At the r²SCAN level, Nd2TiO2S3 (C2/m) shows a cell volume per atom of 19.8 A^3/atom.
At the r2SCAN+rVV10 level, YGe2Br4F3 (P-6m2) shows a cell volume per atom of 26.5 A^3/atom.
According to HSE, LiCdSb (F-43m) has a cell volume per atom of 24.3 A^3/atom.
In the lab, HgO (Imm2) shows a volume of 16.13 Å³/atom (diffraction). According to optB86b-vdW, zinc-blende HgO has a cell volume per atom of 18.0 A^3/atom.